Computed values

formula, space group, case, experiment, theory, remark, result
alpha-silicon nitride, "P31c, No. 159", -, volume = 10.49 Å³/atom (diffraction), PET-OMAD-S (machine-learned potential), -, volume 10.5 Å³ per atom
GdFe12C6, "R-3m, No. 166", -, -, PBE+U, -, magnetic moment 0.36 μB per atom
InAuSb2, "P3m1, No. 156", -, -, PET-OMat-S (machine-learned potential), -, bulk modulus 43 GPa
ordered ZnS0.5Se0.5, "R3m, No. 160", at a pressure of 2 GPa, -, PBE+D3, -, theoretical band gap 1.65 eV
SrZrTe6, -, "2D form, strained +0.75% along both in-plane axes", -, PET-OMat-S (machine-learned potential), -, "energy relative to the unstrained cell 1.431 meV/atom; mean in-plane stress, positive in tension 1.257 N/m"
Na3ScF2I4, I4/mmm, -, -, WC, doubtful: it includes the strain energy of another functional's geometry, formation energy -1.93 eV per atom
TaSiC2, "P3m1, No. 156", -, -, PBE+SOC, -, density of states within about 0.4 eV of the Fermi level 0.341 states/eV per atom
InGaO3, "R-3, No. 148", +0.5% (0001) biaxial strain, "unstrained InGaO3 (β-Ga2O3 type, C2/m): band gap = 3.3 eV (approximate)", DFT (r2SCAN), -, theoretical smallest direct gap 2.521 eV